Volume: calculated and measured

delafossite CuTaN2. Measurements give 12.38 Å³/atom (293 K, diffraction). Calculations give 12.37 Å³/atom with r2SCAN, 12.58 Å³/atom with PBE and 12.4 Å³/atom with HSE06.

K2ThTe3O12 (Pnma). Measurements give 14.57 Å³/atom (293 K, diffraction). Calculations give 14.68 Å³/atom with r2SCAN.

C12H24INaO6 (R-3). Measurements give 9.59 Å³/atom (293 K, diffraction). Calculations give 9.09 Å³/atom with r²SCAN+rVV10.

Pb(VO)2(PO4)2 (P21/c). In the lab it is 12.56 Å³/atom (diffraction). Calculations give 12.62 Å³/atom with r²SCAN+U.